Calculated properties

Task: estimate the r²SCAN+rVV10 shifted to the HSE06 gap result for C5H10N7NaO2 (P-1).
Answer: direct optical absorption onset E_onset at 1 μm⁻¹ 6.43 eV, theoretical onset–gap separation (E_onset − E_gap) 0.07 eV, direct optical absorption onset E_onset at 10 μm⁻¹ 6.49 eV, coefficient of direct absorption for 589 nm light 0.00 per μm and maximum theoretical PV efficiency for a 0.5-micrometer-thick absorber (direct absorption only) 0.0 %

Task: estimate the r²SCAN+U+rVV10 result for (VO)2F4·3H2O (C2/c).
Answer: elastic stiffness C11 43.5 GPa, elastic stiffness C12 26.5 GPa, elastic stiffness C13 21.9 GPa, elastic stiffness C22 85.2 GPa, elastic stiffness C23 30.7 GPa and elastic stiffness C33 82.4 GPa

Task: estimate the r2SCAN result for Sr2NiCuGe4 (Amm2).
Answer: imaginary part of the interband dielectric function at 0.5 eV 72, imaginary part of the interband dielectric function at 0.75 eV 38, imaginary part of the interband dielectric function at 1 eV 23, imaginary part of the interband dielectric function at 1.25 eV 14, imaginary part of the interband dielectric function at 1.5 eV 13 and imaginary part of the interband dielectric function at 2 eV 12

Q: What does HSE06 give for yaroshevskite (Cu9V4O18Cl2)?
A: The theoretical lowest direct bandgap is 2.74 eV.

Task: estimate the r²SCAN+rVV10 result for La2SbP (R-3m).
Answer: average net Bader charge per La atom 1.65 e, average net Bader charge per Sb atom -1.55 e and average net Bader charge per P atom -1.75 e

Task: estimate the r2SCAN result for Ba3Pd2In3 (Cmcm).
Answer: mean atoms-in-molecules (AIM) basin volume for Ba 30.6 Å3, mean atoms-in-molecules (AIM) basin volume for Pd 29.0 Å3 and mean atoms-in-molecules (AIM) basin volume for In 33.6 Å3

Q: What does r2SCAN give for ThPt2Si2 (P4/nmm)?
A: The 6d-projected local density of states at the Fermi level per eV per thorium atom is 0.30, the 5f-projected local density of states at the Fermi level per eV per thorium atom is 0.19, the 5d-projected local density of states at the Fermi level per eV per platinum atom is 0.19 and the 3p-projected local density of states at the Fermi level per eV per silicon atom is 0.20.

Q: What does r2SCAN give for Li2TaNbRu2Ge2 (P-4m2)?
A: The volume is 14.1 Å³/atom.

Q: What does r2SCAN give for Ti4ZnGa11 (P4mm)?
A: The volume is 15.3 Å³/atom.

Q: What does r²SCAN+rVV10 give for Pb2Br3F (C2/m)?
A: The volume is 29.6 Å³/atom.

Task: estimate the r²SCAN with spin–orbit coupling result for BPBr6 (Pnma).
Answer: SOC-induced valence-band spin splitting 0.00 meV, α (VB spin splitting) 0.00 eV Å, spin-splitting energy ΔE (CB) 0.00 meV and CB spin-splitting coefficient α 0.00 eV Å

Q: What does HSE06 give for SrPd3O4 (Pm-3n)?
A: The theoretical lowest direct bandgap is 0.31 eV, the theoretical band gap with SOC is 0.23 eV and the theoretical minimum direct band gap with spin-orbit coupling is 0.23 eV.
As measured, SrPd3O4 (Pm-3n) has a band gap of 0.22 eV (cubic NaPt3O4-type, ceramic, transport measurements).